First-principles data

GdO4Rb2Sc (Pc) was studied in r²SCAN, where its volume equals 21.1 Å³ per atom.
CoIn6Ir (Cmmm) was studied in r²SCAN, where its volume equals 21.5 Å³ per atom.
Within r²SCAN, H at an interstitial site in M'-type yttrium orthotantalate is found to have a binding energy of one added H atom of -2.25 eV, a volume that one added H atom takes up of 5.8 Å³ and a change of the cell's net moment with one H atom added of 1 μB.
Within a learned potential, on slabs that it relaxed and DFT didn't, K2Si2O5 (I4/mcm) is found to have a mean surface energy of the equilibrium shape, from slabs that a learned potential relaxed and DFT didn't of 0.32 J/m², a share of the equilibrium shape on its main form of face, from slabs that a learned potential relaxed and DFT didn't of 84 %, a flatness of the equilibrium shape, from slabs that a learned potential relaxed and DFT didn't of 1, an elongation of the equilibrium shape, from slabs that a learned potential relaxed and DFT didn't of 4.03 and a sphericity of the equilibrium shape, from slabs that a learned potential relaxed and DFT didn't of 0.71.
The (0001) surface plane of KNO2Sc2 (P-3m1) was studied in r2SCAN+rVV10 (remark: may be polar), where its surface energy equals 2.42 J/m².
The (21-31) surface of Pd7InBi13 (R3) was studied in r²SCAN, where its adsorption energy of COOH by r2SCAN equals -0.44 eV, its adsorption energy of HCOO by r2SCAN equals -1.33 eV and its adsorption energy of COOH less that of HCOO by r2SCAN equals 0.89 eV.
Within r²SCAN, tantalum(IV) carbide (I4/m) (spin polarization neglected) is found to have an energy of formation of -0.44 eV per atom. Experiment gives TaC (Fm-3m) a formation enthalpy of -144 kJ/mol.
Within HSE, Li2CoN (C2/m) is found to have a calculated band gap of 0.63 eV.
Nb11WB12 (Pm) was studied in r²SCAN, where its net moment equals 0.00 μB per atom.
Within r²SCAN, AlC2Hf3 (P-3m1) is found to have an energy of formation of -0.88 eV per atom.
Within r²SCAN, As17Co2Zr16 (P-3m1) is found to have an energy of formation of -1.21 eV per atom.
Within r2SCAN+rVV10, the (001) surface plane of AsO6Re (P-1) is found to have a semilocal ionisation energy of 8.84 eV and a semilocal electron affinity of 5.73 eV.
Fe3Ga2 (P4/mmm) was studied in r²SCAN, where its energy of formation equals -0.10 eV per atom.
Within r2SCAN+rVV10, ordered InAs0.75P0.25 (Pmm2) is found to have a density of 5.41 g/cm³, an energy above competing phases of 2 meV/atom and a cohesive energy of 3.27 eV/atom.
Within r2SCAN+rVV10, CoCsGaO6Ru (C2221) is found to have a shear modulus of 27 GPa and a Young's modulus of 71 GPa.
molybdic anhydride (Cc) was studied in r²SCAN, where its electronic permittivity by r2SCAN equals 4.36. As measured, MoO3 (Pnma) has an electronic permittivity of 5.31.
Within r2SCAN+U, W4O5(PO4)4 (P1) is found to have a density of 5.14 g/cm³ and an energy above competing phases of 60 meV/atom.
The (01-12) surface of ScTiC2 (R-3m) was studied in r²SCAN, where its adsorption energy of whole NH3 in r2SCAN equals -1.13 eV.
BrSSc (Pmmn) was studied in r2SCAN+rVV10, where its net moment equals 0.00 μB per atom.
Within r2SCAN+rVV10, RaSnO3 (Pm-3m) is found to have an energy of formation of -2.47 eV per atom.
LaMg2TaN4 (I-42m) was studied in an estimate of Ce³⁺'s light (PBEsol ΔSCF and a learned potential's force constants, scaled to measurement), where its estimated energy of Ce³⁺'s 5d-4f emission equals 2.62 eV.
GeN4Si2 (I-42d) was studied in r²SCAN, where its energy of formation equals -0.82 eV per atom.
Within HSE, TaSbO5 (Cc) is found to have a calculated band gap of 4.25 eV.
IrSr2Zn (R3m) was studied in r2SCAN+rVV10, where its energy of formation equals -0.30 eV per atom.